DFT results

Formula, Symmetry, Theory, Cell volume per atom [Å³/atom], expt.
PbPu3, "P4mm, tetragonal", r2SCAN meta-GGA, 26.9, PbPu3 (Pm-3m): volume = 26.57 Å³/atom (diffraction)